Computed values

ordered ZnS0.5Se0.5 (No. 115), +0.8% biaxial strain in the (110) plane by Stillinger-Weber (force field) → energy relative to the unstrained cell 1.042 meV/atom, mean in-plane stress, positive in tension 0.966 GPa
carborundum (SiC) (No. 156), +1.5% biaxial strain in the (10-10) plane by GFN1-xTB (tight binding) → mean electron effective mass 0.62 m_e; vs experiment: unstrained SiC (alpha, wurtzite, P63mc): electron mass 0.6 m_e (300 K)
LiNa2CuSe2 (P-6m2), +0.5% biaxial strain in the (0001) plane by PBEsol → energy relative to the unstrained cell 0.342 meV/atom, mean in-plane stress, positive in tension 0.595 GPa
WS2 (P63/mmc), +2.4% biaxial strain in the (0001) plane, other dimensions held by PBE+D3(BJ) → mean distance to the nearest neighbour 2.425 Å, shortest distance from S to its first shell of neighbours 2.425 Å, longest distance from S to its first shell of neighbours 2.425 Å
ruthenium metal (Ru) by WC → volume 13.5 Å³/atom; vs experiment: volume 13.57 Å³/atom (diffraction)
tantalum mononitride (TaN) (No. 189), -3% biaxial strain in the (0001) plane by PBEsol → strain normal to the (0001) plane 1.671 %
K4P2Zn (No. 166), -0.5% biaxial strain in the (0001) plane by PBEsol (remark: without LO-TO splitting) → highest zone-center phonon frequency 414 cm-1; vs experiment: unstrained K4P2Zn (R-3m): highest zone-centre phonon 415 cm⁻¹ (powder, far-infrared absorption)
BiGe2SbSe4Te (No. 8), -2.4% biaxial strain in the (100) plane by PBE → mean in-plane stress, positive in tension -2.002 GPa
Ta2VSi6 (C222), +1.5% biaxial strain in the (001) plane by SevenNet-l3i5 (machine-learned potential) → volume 14.4 Å³/atom
As2O8Zn3 (No. 15) by HSE06@PBE → calculated smallest direct gap 4.174 eV
ordered SrHf0.5Zr0.5O3 (No. 225) by PBEsol → calculated smallest direct gap 3.516 eV
Co2KLaO6 (No. 123) by MACE-MPA-0 (machine-learned potential) → lowest optical phonon at the zone centre (negative if imaginary) -205.3 cm⁻¹